Computed values

Pt2CuGa [No. 123], on the lattice of Pt2CuAl by r²SCAN => density of states N(E) averaged over approximately EF ± 0.2 eV 0.187 states/eV per atom, avg. Fermi velocity vF 6.373 10⁵ m/s, directionally averaged bare plasma frequency 4.307 eV, in-plane Drude plasma frequency 3.794 eV, c-axis unscreened plasma energy 5.183 eV, mean ρ0 × λ over crystal directions 20.35 10⁻¹⁶ Ω m²
YAsTe [P4/nmm] by HSE => density of states N(E) averaged over approximately EF ± 0.2 eV 0.258 states/eV per atom
TaRhAu2 [P4/mmm] by LDA => density of states N(E) averaged over approximately EF ± 0.2 eV 1.136 states/eV per atom, avg. Fermi velocity vF 2.698 10⁵ m/s
face-centered cubic Pd, +1.6% uniaxial strain along [111] by r²SCAN-L => density of states N(E) averaged over approximately EF ± 0.2 eV 2.300 states/eV per atom, avg. Fermi velocity vF 2.738 10⁵ m/s, directionally averaged bare plasma frequency 7.004 eV, in-plane Drude plasma frequency 7.140 eV, c-axis unscreened plasma energy 6.725 eV, mean ρ0 × λ over crystal directions 4.520 10⁻¹⁶ Ω m²; vs experimental value: unstrained Pd (Fm-3m): plasma energy = 5.46 eV (Drude fit by eye to infrared optical constants), plasma energy = 5.5 eV, plasma energy = 6.5 eV (crystalline, Drude fit)
Ni2Ge [No. 194] by GGA-PBEsol => density of states N(E) averaged over approximately EF ± 0.2 eV 0.606 states/eV per atom
ZrMoN [No. 129] by MN15-L => density of states N(E) averaged over approximately EF ± 0.2 eV 0.393 states/eV per atom
Co2Al3 [No. 139] by rev-vdW-DF2 => density of states N(E) averaged over approximately EF ± 0.2 eV 0.431 states/eV per atom, degree of spin polarisation around EF 4.27 %, largest single-site spin moment (m_max) 0.563 μB
RuRh5 [No. 65] by r²SCAN => density of states N(E) averaged over approximately EF ± 0.2 eV 1.087 states/eV per atom
FeGe2 [I4/mcm], +2.4% biaxial strain in the (110) plane by PBEsol+SOC => density of states N(E) averaged over approximately EF ± 0.2 eV 0.522 states/eV per atom, largest single-site spin moment (m_max) 1.468 μB, maximum absolute site-resolved orbital moment m_orb 0.026 μB; vs experimental value: unstrained FeGe2 (tetragonal Al2Cu type, I4/mcm): ordered moment = 1.2 μB (for Fe)
ScIr2CuB2 [No. 65] by MS0 => density of states N(E) averaged over approximately EF ± 0.2 eV 0.448 states/eV per atom
TiCuGaAl [No. 47], on the lattice of HfCuGaAl by GGA-PBEsol => density of states N(E) averaged over approximately EF ± 0.2 eV 0.478 states/eV per atom, avg. Fermi velocity vF 4.456 10⁵ m/s, directionally averaged bare plasma frequency 4.373 eV, mean ρ0 × λ over crystal directions 14.20 10⁻¹⁶ Ω m²
CoNiAgIr [No. 25], +1% uniaxial strain along [010], other dimensions held by MS-PBEl => density of states N(E) averaged over approximately EF ± 0.2 eV 0.857 states/eV per atom, avg. Fermi velocity vF 3.262 10⁵ m/s, degree of spin polarisation around EF -35.45 %, largest single-site spin moment (m_max) 2.069 μB, energy relative to the unstrained structure 0.673 meV atom⁻¹, σ (uniaxial, tension positive) 2.481 GPa
YAu5 [No. 191] by vdW-DF-cx => density of states N(E) averaged over approximately EF ± 0.2 eV 0.417 states/eV per atom
NbAu2 [No. 139] by r²SCAN => density of states N(E) averaged over approximately EF ± 0.2 eV 0.640 states/eV per atom, avg. Fermi velocity vF 3.876 10⁵ m/s, directionally averaged bare plasma frequency 4.058 eV, in-plane Drude plasma frequency 4.078 eV, c-axis unscreened plasma energy 4.016 eV, mean ρ0 × λ over crystal directions 13.22 10⁻¹⁶ Ω m²
CaInAlGe2 [P3m1], on the lattice of SrInAlGe2 by r²SCAN => density of states N(E) averaged over approximately EF ± 0.2 eV 0.069 states/eV per atom
4H-Cu by r²SCAN => density of states N(E) averaged over approximately EF ± 0.2 eV 0.298 states/eV per atom, avg. Fermi velocity vF 10.71 10⁵ m/s